Calculations on Sc₂InN₃ (I4/mmm) (-1% biaxial strain in the (001) plane) with PET-MAD-S 1.6 (machine-learned potential) yield an energy relative to the unstrained structure of 2.803 meV/atom and a direction-averaged in-plane stress σip (positive for tension) of -3.917 GPa. Calculations on MnZnSb₂O₇ (C2) (+1.6% uniaxial strain along [010]) with DFT (PBE) yield a calculated bandgap energy of 0.00 eV. With SevenNet-0 (machine-learned potential), we obtain for CuPTe2 (P-4m2) a cell volume per atom of 26.2 Å³ per atom. With PET-OMat-S (machine-learned potential), we obtain for CrTiNbN₃ (P3m1) (-2% biaxial strain in the (0001) plane) a cell volume per atom of 9.6 Å³ per atom. Calculations on Si₅CGe₄ (R3m) (+3% uniaxial strain along [1-100]) with DFT (PBEsol) yield a N(E) within ~0.2 eV of EF of 0.078 states/eV per atom, an energy relative to the unstrained structure of 6.083 meV/atom and a longitudinal stress in uniaxial tension (+) or compression (−) of 3.314 GPa. With DFT (PBE), we obtain for barium antimonate (P-31m) (+1.2% biaxial strain in the (0001) plane) a strain along the (0001) plane normal of -1.041 %. With DFT (r2SCAN), we obtain for InBP2 (P-4m2) a calculated smallest valence-to-conduction band gap at the same k-point of 0.701 eV. With MACE-MPA-0 (machine-learned potential), we obtain for B2 NiMn (Pm-3m) an arithmetic mean of the Voigt and Reuss shear moduli of 67.32 GPa, a Hill-averaged Young's modulus of 177.0 GPa, a C11 of 195.3 GPa, a C12 of 141.3 GPa, a C44 of 122.0 GPa and a Voigt-Reuss-Hill Poisson ratio ν_VRH of 0.315. Calculations on AgNiCu2 (Cm) with DFT (PBEsol) yield a N(E) within ~0.2 eV of EF of 0.523 states/eV per atom and an average electron speed at the Fermi level of 5.030 10⁵ m/s. Calculations on Sc₄AlN₅ (R-3m) (-1.2% biaxial strain in the (0001) plane) with DFT (PBEsol) (remark: doubtful: the gap is so narrow that the bands may be crossed or inverted) yield a calculated smallest valence-to-conduction band gap at the same k-point of 1.127 eV. Calculations on LiMg₂ (P-6m2) with WC (remark: doubtful: it includes the strain energy of another functional's geometry) yield a relative total energy (P-3m1 phase taken as zero) of -8.86 meV/atom. With DFT (PBEsol), we obtain for PbSi₃C₄ (Amm2) (Imm2 order) a ΔEf of 0.33 eV atom⁻¹. With rSCAN, we obtain for Nb₃TiS₈ (C2/m) a N(E) within ~0.4 eV of EF of 0.512 states/eV per atom. Calculations on cubic antiperovskite Na₃OCl (-1% biaxial strain in the (111) plane) with DFT-LDA yield a cell volume per atom of 16.7 Å³ per atom. In experiments on unstrained Na3OCl (Pm-3m), the volume is 18.18 Å³/atom (diffraction). With PBE0@PBE, we obtain for Hf₃ZrO₈ (Cmmm) (at 5 GPa) a calculated bandgap energy of 6.17 eV. With DFT (PBEsol), we obtain for CsBMo₂O₈ (P-3m1) a min. optical phonon freq. at Γ (imag. as negative) of -349.5 cm-1, an average electronic part of the relative permittivity of 3.449, a mean long-wavelength refractive index of 1.857 and a Δn (ne − no) of -0.105. With TPSS, we obtain for PtMoSe₂Te₂ (Pm) (remark: doubtful: it includes the strain energy of another functional's geometry) a ΔEf of -0.16 eV atom⁻¹. With PBE+D4, we obtain for Na₂CuF₄ (P2₁/c) a largest local magnetic moment (spin contribution) of 0.760 μ_B. Calculations on rutile nickel(II) fluoride (P4₂/mnm) (+3% biaxial strain in the (001) plane) with DFT-LDA (remark: doubtful) yield an energy relative to the unstrained structure of 7.662 meV/atom and a direction-averaged in-plane stress σip (positive for tension) of 3.955 GPa. Calculations on MnFe2Ni9 (P4/mmm) (+0.75% biaxial strain in the (001) plane) with MACE-MPA-0 (machine-learned potential) yield an energy relative to the unstrained structure of 1.071 meV/atom and a direction-averaged in-plane stress σip (positive for tension) of 1.988 GPa. Calculations on Co₂HfSi₂ (I4/mmm) with LDA (VWN) yield a N(E) within ~0.2 eV of EF of 0.540 states/eV per atom. Calculations on Si₄GeSn₃ (P2) with GFN1-xTB (tight binding) yield a cell volume per atom of 24.8 Å³ per atom. Calculations on SnSiS₂Se₂ (C2) (+4.5% biaxial strain in the (001) plane) with CHGNet 0.3.0 (machine-learned potential) yield a cell volume per atom of 28.8 Å³ per atom. With rigid-ion Morse (force field), we obtain for Ba₂SnTiO₆ (P4/mmm) (+0.5% biaxial strain in the (110) plane) a cell volume per atom of 13.5 Å³ per atom.